First-principles data

[rigid-ion Morse (force field)] Zn4SiGe3O12 (Cm), +3% biaxial strain in the (010) plane, other dimensions held: strain energy = 6.148 meV atom⁻¹, ⟨σ∥⟩ (tension positive) = 1.999 GPa
[DFT-PBEsol] SnSiO4 (Pmmm, #47): formation energy = -2.1 eV atom⁻¹
[DFT-PBEsol] Fe7Ni2 (P-3m1, #164), under biaxial strain of +3.6% in the (0001) plane, other dimensions fixed: strain energy = 40.05 meV atom⁻¹, ⟨σ∥⟩ (tension positive) = 14.92 GPa
[DFT-r2SCAN] Rb2AgCuTe2 (P-6m2, #187): formation energy = -0.7 eV atom⁻¹
[DFT-PBEsol] Ni10CuPd (P-6m2, #187): theoretical density = 9.575 g/cm3, mean NN distance = 2.450 angstrom, lattice parameter along the a axis = 2.498 angstrom, average of the 12 shortest interatomic distances from the Ni site = 2.483 angstrom
[MVS] C10H10O4Se2 (P-1, #2), fixed C10H10O4S2 cell: reciprocal of the direction-averaged inverse hole effective mass = 1.290 m_0
[PBEsol+SOC] Mg3NiO4 (Cmmm, #65): magnetization M = 0.0 Bohr magnetons per atom
[DFT-HSE06] Mn5Fe (Amm2, #38): theoretical band gap = 0.0 eV
[DFT-r2SCAN] Fe6AlSnC2 (P4/mmm, #123), P4/mmm-type order, 33% pairs of dissimilar atoms: volume = 11 Å3/atom
[DFT-r2SCAN] TiTa2W6 (P-31m, #162): near-Fermi-level density of states (DOS, window half-width ≈ 0.2 eV) = 0.661 states/eV per atom
[PET-MAD-S 1.6 (machine-learned potential)] Ti6CuP2 (P-62m, #189): compression modulus = 147 GPa
[r2SCAN+D3(BJ)] LaLuAl2O6 (P-3m1), at 20 GPa: theoretical band gap = 4.5 eV
[DFT-HSE06] La2YMn4Sn4 (Immm), at 4 GPa (remark: not the ground state): magnetization M = 1.6 Bohr magnetons per atom
[DFT-r2SCAN] L12 Mn3Ge, (111) biaxial strain, ε = +0.8%: magnetization M = 2.4 Bohr magnetons per atom; vs lab value: unstrained Mn3Ge (D0_22, I4/mmm): saturation moment per atom = 0.23 μB (298 K, composition Mn3.4Ge)
[DFT-r2SCAN] Pb2ZnWO6 (Fm-3m, #225): electron effective mass = 1.41 m_0
[rMS-RPBEl] W3Pd2 (I4/mmm, #139): near-Fermi-level density of states (DOS, window half-width ≈ 0.2 eV) = 0.737 states/eV per atom
[DFT-r2SCAN] U2Ni3Al (P6_3/mmc, #194), under uniaxial strain of +0.8% in the [11-20] direction: magnetization M = 0.6 Bohr magnetons per atom
[HSEsol] Cr3Fe (Pm-3n, #223) (remark: doubtful): near-Fermi-level density of states (DOS, window half-width ≈ 0.2 eV) = 1.017 states/eV per atom, Hill shear modulus = 132.8 GPa, E_VRH = 350.4 GPa, c11 = 568.3 GPa, c12 = 199.6 GPa, c44 = 106.4 GPa
[PBE0@PBE] defect chalcopyrite HgGa2S4 (I-4): theoretical band gap = 3.3 eV; vs lab value: band gap = 2.79 eV (indirect)
[DFT-PBEsol] Ru2CoNiAl4 (P4mm): volume = 12 Å3/atom
[rVV10] C6H14O5 (C2, #5), external pressure of 1.5 GPa: volume = 7 Å3/atom; vs lab value: C6H14O5 (C2) at ambient pressure: volume = 7.92 Å³/atom (296 K, diffraction)
[DFT-r2SCAN] WO3 (P4/nmm), +2.25% shear strain between [001] and [100]: strain energy = 1.406 meV atom⁻¹, stress in shear = 1.398 GPa
[DFT (LDA)] Ti2CoAl5 (P4/mmm, #123), external pressure of 4.5 GPa (remark: doubtful): volume = 14 Å3/atom
[PBE0] Ge4SSe3 (Pm, #6), +2% axial strain along [010] at fixed cross-section: theoretical minimum direct band gap = 2.488 eV
[PET-OMat-S (machine-learned potential)] La4Pt3Au (Pmm2, #25): frequency of the lowest Γ-point optical mode (negative values denote imaginary frequencies) = 32.57 cm-1
[PET-OMat-S (machine-learned potential)] BaPtO3 (P63/mmc): volume = 16 Å3/atom
[AM05] W3Au (Pm-3n): volume = 16 Å3/atom
[DFT-HSE06] α-cristobalite-like CO2 (P4_12_12, #92): theoretical minimum direct band gap = 9.001 eV
[PET-OMat-S (machine-learned potential)] K2Al2S3Te (C2, #5) (remark: without LO-TO splitting): highest Γ-point phonon frequency = 423 cm-1
[DFT-r2SCAN] CoFe5 (Amm2, #38), fixed CoNi5 cell: near-Fermi-level density of states (DOS, window half-width ≈ 0.2 eV) = 0.691 states/eV per atom, spin polarization near the Fermi level = -65.33 %, largest on-site spin moment = 2.760 μ_B
[PBEsol+U+SOC] RbOsF6 (R-3m): magnetization M = 0.4 Bohr magnetons per atom
[DFT-r2SCAN] Ti2NiZn5 (I4/mmm, #139), (110) biaxial strain, ε = +0.5%: lattice parameter along the a axis = 3.870 angstrom, unit-cell parameter c = 14.86 angstrom, theoretical density = 7.183 g/cm3, mean NN distance = 2.615 angstrom, shortest center-to-vertex distance in the Zn coordination polyhedron = 2.582 angstrom, maximum first-shell bond length around zinc = 2.863 angstrom